When monoclinic Ge2N8Si3Sn (space group Pm, No. 6) (ε_biax = -2.4% in the (010) plane) is calculated with GGA-PBE, the lowest optical-branch frequency at the BZ center (negative for an imaginary mode) is 90.61 1/cm, the average high-frequency dielectric constant is 5.051 and the directionally averaged long-wavelength refractive index is 2.247.
Measurements on unstrained AlP (F-43m) find an electronic permittivity of 7.54. Measurements on unstrained AlP (zincblende, F-43m) find a refractive index of 3 (300 K). When zinc-blende AlP (space group F-43m) (+0.75% uniaxial strain along [001]) is calculated with DFT-LDA, the lowest optical-branch frequency at the BZ center (negative for an imaginary mode) is 437.7 1/cm, the average high-frequency dielectric constant is 8.327, the directionally averaged long-wavelength refractive index is 2.886 and the optical birefringence (extraordinary minus ordinary) is 0.009.
We ran MACE-MPA-0 (machine-learned potential) on orthorhombic Hg2MgSTe2 (space group Imm2, No. 44) (+2% strain along [100], no Poisson relaxation) and found that its lowest optical-branch frequency at the BZ center (negative for an imaginary mode) is 18.94 1/cm.
We ran r2SCAN meta-GGA on B2 CoAl (space group Pm-3m) (-0.5% biaxial strain in the (110) plane) and found that its lowest optical-branch frequency at the BZ center (negative for an imaginary mode) is 347.2 1/cm.
When cubic O2PbSnZn6 (space group Fm-3m, No. 225) is calculated with SevenNet-0 (machine-learned potential), the lowest optical-branch frequency at the BZ center (negative for an imaginary mode) is -209.2 1/cm.
We ran Tersoff (force field) on GeSi3 (space group Pmn21) (-1.5% biaxial strain in the (001) plane) and found that its lowest optical-branch frequency at the BZ center (negative for an imaginary mode) is 134.3 1/cm.
When K2SrSnCl6 (space group P4/mmm) is calculated with MACE-MPA-0 (machine-learned potential), the lowest optical-branch frequency at the BZ center (negative for an imaginary mode) is -43.81 1/cm.
We ran SevenNet-0 (machine-learned potential) on monoclinic As2NbO8Ta (space group Pm, No. 6) and found that its lowest optical-branch frequency at the BZ center (negative for an imaginary mode) is -162.1 1/cm.
When rutile IrO2 is calculated with GGA-PBE, the lowest optical-branch frequency at the BZ center (negative for an imaginary mode) is 174.7 1/cm.
When CaPb2Bi2 (space group P-3m1) is calculated with PET-OMAD-S (machine-learned potential), the lowest optical-branch frequency at the BZ center (negative for an imaginary mode) is 33.53 1/cm.
When orthorhombic AgMo (space group Cmme, No. 67) is calculated with SevenNet-l3i5 (machine-learned potential) (remark: doubtful: it relaxed to a cell whose proportions differ from the given one's by over 8%), the lowest optical-branch frequency at the BZ center (negative for an imaginary mode) is -44.05 1/cm.
When tetragonal FeNi3PdPt3 (space group P-4m2, No. 115) is calculated with PET-OMat-S (machine-learned potential), the lowest optical-branch frequency at the BZ center (negative for an imaginary mode) is 87.61 1/cm.
When hexagonal Mo2N3Ti (space group P-6m2, No. 187) is calculated with PET-OMat-S (machine-learned potential), the lowest optical-branch frequency at the BZ center (negative for an imaginary mode) is 133.4 1/cm.
We ran PBE+D3 on rhombohedral AlGaLu2O6 (space group R3, No. 146) and found that its lowest optical-branch frequency at the BZ center (negative for an imaginary mode) is 116.0 1/cm.
When a 2D sheet of Cl4InLi is calculated with PBE+D3(BJ), the lowest optical-branch frequency at the BZ center (negative for an imaginary mode) is 88.72 1/cm.
When anatase-type O2Zr (space group I41/amd, No. 141) (constrained to the SnO2 lattice) is calculated with rigid-ion Morse (force field), the lowest optical-branch frequency at the BZ center (negative for an imaginary mode) is 187.5 1/cm.